Simulation summary

Measurements on Co (Fm-3m) find a C12 of 160 GPa (298 K) and a Poisson's ratio of 0.337 (β (fcc), 298 K). Measurements on Co (P63/mmc) find a longitudinal speed of sound of 5.73 km/s (298 K). LDA gives Co [Fm-3m] (remark: doubtful) a density of electronic states g(E) within roughly 0.2 eV on either side of the Fermi level of 1.226 states/eV per atom, a spin polarization P close to the Fermi level of -59.21 %, a C12 of 220.9 GPa, an isotropic Poisson ratio (VRH) of 0.296 and a polycrystalline longitudinal sound velocity of 6.724 km/s. HSE06@PBE gives monoclinic MgCdZn2O4 [Pm] a calculated band gap of 2.32 eV.